Simulation summary

SnZnTe2 [I4/mcm] by GGA-PBE => density of states within about 0.4 eV of the Fermi energy 0.461 states/eV per atom
TiWCN [P3, #143], under 5 GPa pressure by PW91 => density of states within about 0.4 eV of the Fermi energy 0.350 states/eV per atom
Zr₂WTiSi₄ [Pm, #6] by r²SCAN => formation energy per atom -0.62 eV per atom
Sr2GeReO6 [P-3m1] by SevenNet-l3i5 (machine-learned potential) (remark: not the ground state; without LO-TO splitting) => highest-frequency Γ mode without LO–TO splitting 631 cm⁻¹
ordered In₀.₅Ga₀.₅N [P3m1, #156], applied [0001]–[1-100] shear of +3.6% by r²SCAN => lowest ω_opt(Γ) (< 0 if imaginary) 105.3 cm⁻¹
zinc telluride (ZnTe) [P6₄22, #181] by PET-MAD-S 1.6 (machine-learned potential) => polycrystalline shear modulus in the Voigt-Reuss-Hill approximation 30.56 GPa, VRH-averaged elastic modulus E 77.05 GPa, ΔE relative to the ZB phase 164.7 meV per atom, VRH Poisson's ratio 0.261, polycrystalline longitudinal sound velocity 3.910 km/s, aggregate shear-wave velocity V_S 2.225 km/s; vs experimental value: ZnTe (F-43m): shear modulus = 23.4 GPa, Young's modulus = 61 GPa (literature aggregate value), Poisson's ratio = 0.3 (isotropic average of measured elastic constants), longitudinal speed of sound = 3.8 km/s (298 K)
CuAu-ordered InGaSb2 [P-4m2] by r²SCAN => lowest ω_opt(Γ) (< 0 if imaginary) 44.65 cm⁻¹
ordered Hf₀.₅Zr₀.₅O₂ [P2₁, #4], (100)-plane biaxial strain: -1.6% by PET-OMAD-S (machine-learned potential) => strain energy E_s 6.720 meV per atom, average in-plane stress (σ_xx + σ_yy)/2 (tensile > 0) -5.804 GPa